Calculated properties

formula  symmetry  system  method  remark  result  experimental value
ZrNbO<sub>4</sub>  P-4m2  (001) biaxial strain, ε<sub>∥</sub> = -2.4%  r²SCAN  doubtful  density of states within about 0.4 eV of the Fermi energy 0.527 states/eV per atom  -
rutile VO2  P42/mnm  (100) surface, 9.1 Å film  LDA  -  γ<sub>surf</sub> 1.01 J/m²  -
NiFeI<sub>4</sub>  P2<sub>1</sub>/m  -  LDA  doubtful: it includes the strain energy of another functional's geometry  E<sub>form</sub> -0.42 eV atom⁻¹  -
B2 MoTa  -  -  PBEsol  -  D<sub>calc</sub> 14.07 g/cm^3; ⟨d<sub>NN</sub>⟩ 2.769 Å; mean bond length at the Mo site for 8-fold coordination 2.769 Å; mean bond length at the Ta site for 8-fold coordination 2.769 Å  -
ordered InSe<sub>0.5</sub>S<sub>0.5</sub>  P3m1  2D sheet, 2-layer stack  LDA  -  electron affinity χ 4.94 eV  -
Bi<sub>4</sub>SeS<sub>3</sub>I<sub>4</sub>  Pm  -  r²SCAN  -  atomic volume 33.4 Å³/atom  -
Hf<sub>2</sub>CH  R-3m  boron dopant on a carbon site, 1 in every 7 substituted  SevenNet-l3i5 (machine-learned potential)  -  ΔE<sub>sub</sub> 0.74 eV  -
TaSi4C5  R3m  -  r²SCAN  -  density of states within about 0.4 eV of the Fermi energy 0.182 states/eV per atom  -
AlGa<sub>2</sub>P<sub>2</sub>Sb  P3m1  (11-20) slab, d<sub>slab</sub> = 8.1 Å  PBE  -  IP 5.04 eV  -
TaTiSi<sub>2</sub>  P-6m2  molybdenum dopant on a tantalum site, 1 in every 9 substituted  PBEsol  -  density of states within about 0.4 eV of the Fermi energy 0.514 states/eV per atom  -
BaCaZrTiO6  F-43m  -  rigid-ion Morse (force field)  doubtful: the cell and its end members may not have kept one structure  enthalpy of mixing ΔH<sub>mix</sub> from the Fm-3m end members Ba<sub>2</sub>ZrTiO<sub>6</sub> and Ca<sub>2</sub>ZrTiO<sub>6</sub> 11.66 meV atom⁻¹  -
B2 cobalt aluminide  Pm-3m  (110) slab, d<sub>slab</sub> = 12.1 Å  PBE  -  ⟨d<sub>NN</sub>⟩ 2.445 Å; film thickness t from the outermost nuclear positions 10.32 Å; shortest interatomic distance 2.403 Å  -
stannite-type InZn<sub>2</sub>CuSe<sub>4</sub>  -  -  PBEsol  -  calculated HOMO-LUMO gap 0.000 eV  -
WMoTe4  Pmn21  sheet, 1 layer  r²SCAN  doubtful: it includes the strain energy of another functional's geometry  E<sub>form</sub> -0.18 eV atom⁻¹  -
1T-hafnium diselenide  P-3m1  2D sheet, 4-layer stack  r2SCAN+rVV10  -  IP 5.78 eV  -
Ag<sub>3</sub>KSe<sub>2</sub>  C2/m  -  SevenNet-0 (machine-learned potential)  -  atomic volume 25.1 Å³/atom  volume 23.98 Å³/atom (diffraction)
palladium  -  thin (110)-oriented layer, ca. 8 Å thick, outermost palladium exchanged for platinum  optB88-vdW  -  density of states within about 0.2 eV of the Fermi energy 2.333 states/eV per atom  -
calcium fluoride  Fm-3m  -  HSE06@PBE  -  calculated largest energy gap near the Fermi level 9.552 eV; calculated HOMO-LUMO gap 9.552 eV  band gap 11.8 eV (indirect)
thenardite (sodium sulfate)  -  platinum dopant on a sodium site, 1 in every 8 substituted  PBEsol  -  calculated HOMO-LUMO gap 0.842 eV  -
Hf<sub>2</sub>SrBaO<sub>6</sub>  I-42m  -  PBEsol  doubtful: it includes the strain energy of another functional's geometry  E<sub>form</sub> -3.40 eV atom⁻¹  -
LaSi<sub>2</sub>NbO<sub>8</sub>  I-4m2  (100) slab, d<sub>slab</sub> = 6.9 Å  HSEsol  -  IP 8.37 eV  -
SnGe4  Cm  Sb substituting for Sn (site 1 of 2), 1 in 6  vdW-DF-cx  doubtful: it includes the strain energy of another functional's geometry  ΔE<sub>sub</sub> 0.48 eV  -
Ni<sub>2</sub>PdPtSi<sub>2</sub>Ge<sub>2</sub>  Pm  -  PET-OMat-S (machine-learned potential)  -  modulus of rigidity (Hill average) 55.90 GPa; VRH Young's modulus 148.3 GPa; ω<sub>max</sub>(Γ) of the simulation cell 360.2 cm-1; enthalpy of mixing ΔH<sub>mix</sub> from the Pm end members PtPdNi<sub>2</sub>Si<sub>4</sub> and PtPdNi<sub>2</sub>Ge<sub>4</sub> 28.16 meV atom⁻¹  -
ordered Ga<sub>0.25</sub>Al<sub>0.75</sub>N  P3m1  carbon dopant on a nitrogen site (site 4 of 4), 25% C doping, +3% biaxial strain in the (0001) plane  r2SCAN+D3(BJ)  doubtful: the moment doesn't fit the electron count, so bands are partly filled on this k-mesh  calculated largest energy gap near the Fermi level 1.162 eV; calculated HOMO-LUMO gap 0.000 eV  Ga0.25Al0.75N (alloy, wurtzite, P63mc): band gap 5.25 eV (film, 300 K, deep-UV photoluminescence)